Computed values

Within optB86b-vdW, ordered Sn0.375Si0.625 (space group Pm) is found to have a formation energy of 0.12 eV/atom.
Within MACE-MPA-0 (machine-learned potential), Nb5SiC6 (space group P31m) is found to have a volume of 12.8 Å³/atom.
Within LDA, WGeSi (space group I4mm) is found to have a density of states within about 0.2 eV of the Fermi level of 0.191 states/eV per atom and a mean Fermi velocity of 4.661 10⁵ m/s.
Within LDA, Pb3Ge2Se5 (space group R-3m) is found to have a calculated band gap of 0.00 eV. In the lab, Pb0.6Ge0.4Se (alloy, Fm-3m) shows a band gap of 0.4 eV (295 K, optical absorption edge).
rhombohedral lanthanum aluminium oxide was studied in PET-OMat-S (machine-learned potential), where its volume equals 11.1 Å³/atom. In experiments on it, the volume is 10.85 Å³/atom (diffraction).
ordered Ba0.5Sr0.5TiO3 (space group Amm2) was studied in rigid-ion Morse (force field) (remark: doubtful), where its bulk modulus equals 165 GPa.
Within HSE06@PBE, ordered In0.4Ga0.2Al0.4Sb (space group Cm) is found to have a calculated band gap of 0.91 eV.
CuAlTe2 (space group I-42d) was studied in GGA-PBEsol, where its lattice constant a equals 5.995 Å, its lattice constant c equals 11.94 Å, its density equals 5.349 g/cm³ and its mean distance to the nearest neighbour equals 2.572 Å. In the lab, it shows a = 5.967, c = 11.8 Å (chalcopyrite) and a density of 5.5 g/cm³ (chalcopyrite).